When NiCdZnO3 in Imm2, no. 44 is calculated with PBEsol, the DOS within ~0.2 eV of E_F is 0.265 states/eV per atom, the DOS spin polarization near E_F is -88.08 % and the largest local magnetic moment (spin contribution) is 1.534 Bohr magnetons.

When Ti3Co3Ge2Si in P-6, no. 174 is calculated with LDA (remark: doubtful: it includes the strain energy of another functional's geometry), the E_form is -0.76 eV per atom.

We ran LDA on NbNBr in P-3m1, no. 164 and found that its volume per atom is 16.8 Å^3/atom.

We ran LDA on Mn2SSe in P4mm, no. 99 (+0.5% (001) biaxial strain) and found that its magnetization M is 0.00 Bohr magnetons per atom.

When Au3Bi3In2Sn in P3m1, no. 156 (+1% (0001) biaxial strain) is calculated with PBE, the computed bandgap energy is 0.00 eV.

When WMoSe4 in P-6m2, no. 187 (under uniaxial strain of -2.25% in the [0001] direction) is calculated with GFN1-xTB (tight binding) (remark: without LO-TO splitting), the highest Γ-point phonon frequency is 306 cm^-1.

When Hf2GeSiO8 in I-4, no. 82 is calculated with SevenNet-l3i5 (machine-learned potential), the VRH shear modulus G is 90.09 GPa, the Young's modulus E in the Hill approximation is 238.5 GPa, the single-crystal elastic constant C11 is 386.4 GPa, the single-crystal elastic constant C12 is 182.8 GPa, the single-crystal elastic constant C13 is 147.6 GPa and the single-crystal elastic constant C33 is 318.5 GPa.

We ran MACE-MPA-0 (machine-learned potential) on spinel ZnSc2O4 and found that its E_form is -3.06 eV per atom.

We ran PBEsol on calcite-type aluminium orthoborate in R-3c, no. 167 (+3% (0001) biaxial strain) and found that its static relative permittivity is 9.5.

We ran PET-OMat-S+D3(BJ) (machine-learned potential) on TaNb2N3 in Cm, no. 8 and found that its K_0 is 342 GPa.

When Nb4Co7Cu in P2/m (+1% uniaxial strain along [001]) is calculated with SevenNet-0 (machine-learned potential), the elastic strain energy is 0.477 meV/atom and the uniaxial tensile stress (negative in compression) is 1.179 GPa.

As measured, Gd2O3 (Ia-3) has a density of 7.4 g/cm³ (298 K). We ran PBEsol on gadolinium(III) oxide in P6/mmm, no. 191 and found that its D_calc is 6.288 g/cm^3, its mean nearest-neighbour distance is 2.316 Å, its unit cell dimension a is 5.992 Å, its cell length c is 3.079 Å and its d_min(Gd–any atom) is 2.316 Å.

When FeNbTe4 in Pm (+1.5% biaxial strain in the (001) plane) is calculated with rev-vdW-DF2 (remark: doubtful), the elastic strain energy is 3.416 meV/atom.

When Ca3NiReSe7 in I4mm, no. 107 (at 3 GPa) is calculated with PBE, the DOS within ~0.4 eV of E_F is 0.545 states/eV per atom.

We ran PBEsol on FeAs4 in C2/c (+3% biaxial strain in the (100) plane) and found that its volume per atom is 18.7 Å^3/atom.

In experiments on InGaO3 (P63/mmc), the volume is 11.42 Å³/atom (diffraction). We ran MACE-MPA-0 (machine-learned potential) on InGaO3 in R3, no. 146 and found that its volume per atom is 12.3 Å^3/atom.

When InVSe4 in P2_1/c, no. 14 (under uniaxial strain of -0.5% in the [010] direction) is calculated with MACE-MPA-0 (machine-learned potential), the volume per atom is 22.3 Å^3/atom.

We ran PBEsol on CoPd in R-3m, no. 166 (under uniaxial strain of +1% in the [0001] direction) and found that its mean transverse normal strain is -0.229 %.

When LiAgV2F8 in Cmcm, no. 63 is calculated with PBE+U, the E_form is -2.74 eV per atom.

When AgInSeS in I2_12_12_1, no. 24 is calculated with PBE+D4 (remark: doubtful: the gap is so narrow that the bands may be crossed or inverted), the computed bandgap energy is 0.10 eV.

We ran PBEsol on PtPd2NiSi2 in P3m1, no. 156 and found that its DOS within ~0.2 eV of E_F is 0.351 states/eV per atom.

We ran SevenNet-l3i5 (machine-learned potential) on Sr2ZrSnO6 in Pmm2 and found that its E_form is -2.69 eV per atom.

We ran r²SCAN on ZnSiN2 in R3m (at 10 GPa) (remark: doubtful) and found that its electron effective mass is 0.28 m_0.

We ran HSE06@PBE on ZnLa2P2Te in P-6m2 and found that its computed minimum direct band gap is 2.421 eV.